Computed values

According to G0W0@r2SCAN, double perovskite Ba<sub>2</sub>LuNbO<sub>6</sub> has a least direct gap by G0W0 from r2SCAN of 4.91 eV and an excess of the least direct gap over the band gap by G0W0 from r2SCAN of 0.00 eV.

At the G0W0@r2SCAN level, ThP2O7 (R-3) (start: r²SCAN) shows a least direct gap by G0W0 from r2SCAN of 8.58 eV and an excess of the least direct gap over the band gap by G0W0 from r2SCAN of 0.00 eV.

According to G0W0@r2SCAN, cadmoindite (cadmium indium sulfide) (start: r²SCAN) has a least direct gap by G0W0 from r2SCAN of 2.65 eV and an excess of the least direct gap over the band gap by G0W0 from r2SCAN of 0.15 eV. In the lab, it shows a smallest direct gap of 2.5 eV (300 K, reflectivity).

According to G0W0@r2SCAN, lutetium oxyiodide (LuOI) (Pmmn) has a least direct gap by G0W0 from r2SCAN of 5.67 eV and an excess of the least direct gap over the band gap by G0W0 from r2SCAN of 0.24 eV.

At the G0W0@r2SCAN level, the rubidium lanthanum sulfide RbLaS2 (R-3m) (start: r²SCAN) shows a least direct gap by G0W0 from r2SCAN of 4.37 eV and an excess of the least direct gap over the band gap by G0W0 from r2SCAN of 0.27 eV.

At the G0W0@r2SCAN level, calcium magnesium silicide (CaMgSi) (Pnma) shows a least direct gap by G0W0 from r2SCAN of 0.56 eV and an excess of the least direct gap over the band gap by G0W0 from r2SCAN of 0.07 eV. When CaMgSi (Pnma) is measured, the band gap is 0.26 eV (photoemission).

According to G0W0@r2SCAN, B3 magnesium selenide (start: r²SCAN) has a least direct gap by G0W0 from r2SCAN of 4.65 eV and an excess of the least direct gap over the band gap by G0W0 from r2SCAN of 0.00 eV. In the lab, it shows a band gap of 4.0 eV (zincblende).

According to G0W0@r2SCAN, K<sub>2</sub>NiP<sub>2</sub> (Cmcm) (start: r²SCAN) has a least direct gap by G0W0 from r2SCAN of 0.83 eV and an excess of the least direct gap over the band gap by G0W0 from r2SCAN of 0.00 eV.

According to G0W0@r2SCAN, Cd<sub>2</sub>AuScTe<sub>4</sub> (R-3m) (start: r²SCAN) has a least direct gap by G0W0 from r2SCAN of 2.19 eV and an excess of the least direct gap over the band gap by G0W0 from r2SCAN of 0.14 eV.

At the G0W0@r2SCAN level, GeTa2O6 (Pmn21) (start: r²SCAN) shows a least direct gap by G0W0 from r2SCAN of 2.79 eV and an excess of the least direct gap over the band gap by G0W0 from r2SCAN of 0.03 eV.

According to G0W0@r2SCAN, KSbS<sub>2</sub> (C2/c) (start: r²SCAN) has a least direct gap by G0W0 from r2SCAN of 2.79 eV and an excess of the least direct gap over the band gap by G0W0 from r2SCAN of 0.05 eV. Experiment gives KSbS2 (C2/c) a band gap of 1.67 eV (polycrystal, 300 K, database entry flagged as not calculated).

According to G0W0@r2SCAN, AcSCl (Pnma) (start: r²SCAN) has a least direct gap by G0W0 from r2SCAN of 5.00 eV and an excess of the least direct gap over the band gap by G0W0 from r2SCAN of 0.14 eV.

According to G0W0@r2SCAN, the rubidium potassium gold arsenide RbK2Au3As2 (R-3m) (start: r²SCAN) has a least direct gap by G0W0 from r2SCAN of 1.67 eV and an excess of the least direct gap over the band gap by G0W0 from r2SCAN of 0.00 eV.

At the G0W0@r2SCAN level, BaHf(BO3)2 (R-3m) (start: r²SCAN) shows a least direct gap by G0W0 from r2SCAN of 6.94 eV and an excess of the least direct gap over the band gap by G0W0 from r2SCAN of 0.00 eV.

At the G0W0@r2SCAN level, Ge<sub>2</sub>AsP<sub>3</sub> (Pnma) (start: r²SCAN) shows a least direct gap by G0W0 from r2SCAN of 1.93 eV and an excess of the least direct gap over the band gap by G0W0 from r2SCAN of 0.04 eV.

According to G0W0@r2SCAN, LiMgAlF<sub>6</sub> (P312) (start: r²SCAN) has a least direct gap by G0W0 from r2SCAN of 13.39 eV and an excess of the least direct gap over the band gap by G0W0 from r2SCAN of 0.00 eV.

At the G0W0@r2SCAN level, barium orthotitanate (Ba<sub>2</sub>TiO<sub>4</sub>) (Fmm2) (start: r²SCAN) shows a least direct gap by G0W0 from r2SCAN of 4.26 eV and an excess of the least direct gap over the band gap by G0W0 from r2SCAN of 0.16 eV.

According to G0W0@r2SCAN, xenotime yttrium phosphate has a least direct gap by G0W0 from r2SCAN of 9.25 eV and an excess of the least direct gap over the band gap by G0W0 from r2SCAN of 0.03 eV. As measured, YPO4 (I41/amd) has an optical gap of 8.55 eV (powder, 7 K, exciton peak in VUV luminescence excitation spectrum).

At the G0W0@r2SCAN level, Li7N2F (P-3m1) (start: r²SCAN) shows a least direct gap by G0W0 from r2SCAN of 4.05 eV and an excess of the least direct gap over the band gap by G0W0 from r2SCAN of 0.69 eV.

According to G0W0@r2SCAN, trirutile LiNbWO<sub>6</sub> has a least direct gap by G0W0 from r2SCAN of 4.09 eV and an excess of the least direct gap over the band gap by G0W0 from r2SCAN of 0.04 eV.

At the G0W0@r2SCAN level, SnP<sub>2</sub>Se<sub>6</sub> (P-31c) (start: r²SCAN) shows a least direct gap by G0W0 from r2SCAN of 1.40 eV and an excess of the least direct gap over the band gap by G0W0 from r2SCAN of 0.16 eV.

According to G0W0@r2SCAN, alpha-PtO2 (P-3m1) (start: r²SCAN) has a least direct gap by G0W0 from r2SCAN of 3.34 eV and an excess of the least direct gap over the band gap by G0W0 from r2SCAN of 0.56 eV.

At the G0W0@r2SCAN level, cesium hexafluorotantalate (CsTaF<sub>6</sub>) (Fm-3m) shows a least direct gap by G0W0 from r2SCAN of 11.85 eV and an excess of the least direct gap over the band gap by G0W0 from r2SCAN of 0.00 eV.

According to G0W0@r2SCAN, AgInP<sub>2</sub>Se<sub>6</sub> (P-31c) (start: r²SCAN) has a least direct gap by G0W0 from r2SCAN of 1.67 eV and an excess of the least direct gap over the band gap by G0W0 from r2SCAN of 0.11 eV.

At the G0W0@r2SCAN level, cesium hexafluoroarsenate (CsAsF<sub>6</sub>) (R-3) (start: r²SCAN) shows a least direct gap by G0W0 from r2SCAN of 11.40 eV and an excess of the least direct gap over the band gap by G0W0 from r2SCAN of 0.10 eV.

According to G0W0@r2SCAN, BaSnCl<sub>6</sub> (P6<sub>3</sub>/m) (start: r²SCAN) has a least direct gap by G0W0 from r2SCAN of 5.41 eV and an excess of the least direct gap over the band gap by G0W0 from r2SCAN of 0.02 eV.

According to G0W0@r2SCAN, RhNbO<sub>4</sub> (I4<sub>1</sub>md) (start: r²SCAN) has a least direct gap by G0W0 from r2SCAN of 1.95 eV and an excess of the least direct gap over the band gap by G0W0 from r2SCAN of 0.01 eV.

According to G0W0@r2SCAN, BaBe(BF<sub>4</sub>)F<sub>3</sub> (P2<sub>1</sub>) (start: r²SCAN) has a least direct gap by G0W0 from r2SCAN of 13.03 eV and an excess of the least direct gap over the band gap by G0W0 from r2SCAN of 0.15 eV.

At the G0W0@r2SCAN level, Al<sub>3</sub>SbSe<sub>4</sub> (C2/m) (start: r²SCAN) shows a least direct gap by G0W0 from r2SCAN of 3.00 eV and an excess of the least direct gap over the band gap by G0W0 from r2SCAN of 0.45 eV.

At the G0W0@r2SCAN level, LiSbS<sub>2</sub> (R-3m) shows a least direct gap by G0W0 from r2SCAN of 1.61 eV and an excess of the least direct gap over the band gap by G0W0 from r2SCAN of 0.03 eV.

At the G0W0@r2SCAN level, Ba<sub>9</sub>Sr<sub>11</sub>O<sub>20</sub> (R-3m) shows a least direct gap by G0W0 from r2SCAN of 4.72 eV and an excess of the least direct gap over the band gap by G0W0 from r2SCAN of 0.00 eV.

At the G0W0@r2SCAN level, BaSiB<sub>2</sub>O<sub>6</sub> (P1) (start: r²SCAN) shows a least direct gap by G0W0 from r2SCAN of 8.96 eV and an excess of the least direct gap over the band gap by G0W0 from r2SCAN of 0.12 eV.